Simulation summary

L12 VPt3, +3% uniaxial deformation along [001] by HISS → computed bandgap energy 0.0 eV
Pb2HfTiO6 in Imm2, #44, 4 GPa by HISS+SOC → computed bandgap energy 3.5 eV
vanadium tetraphosphide in C2/c, #15, ε_biax = -2.4% in the (100) plane by r²SCAN → computed bandgap energy 0.0 eV
silicon in Cmcm, #63 by LDA → computed bandgap energy 0.0 eV [measured: Si (Fd-3m): band gap = 1.17 eV (indirect)]
Pd2Ni in I4/mmm, +1% uniaxial strain along [001] by r²SCAN → computed bandgap energy 0.0 eV
GePb2Si2C4Sn in P1, #1, +1% uniaxial deformation along [001] by DD-PBE0 → computed bandgap energy 0.9 eV
Nb2S5 in C2/m, #12 by r²SCAN (remark: doubtful: it relaxed to a cell whose proportions differ from the given one's by over 8%) → computed bandgap energy 0.7 eV
In3Al3P5N in P3m1, #156 by HSE → computed bandgap energy 0.4 eV
rutile GeO2 in P42/mnm by HSE → computed bandgap energy 3.8 eV [measured: band gap = 4.68 eV (rutile, 10 K, optical absorption)]
TlCdSbCl6 in P312, #149 by evGW0@PBEsol → computed bandgap energy 4.7 eV
AuCu3Zn4 in P4/mmm, #123 by HSE → computed bandgap energy 0.0 eV
SrZnCdF6 in P312, #149, ε_biax = +1% in the (0001) plane by LDA → computed bandgap energy 3.9 eV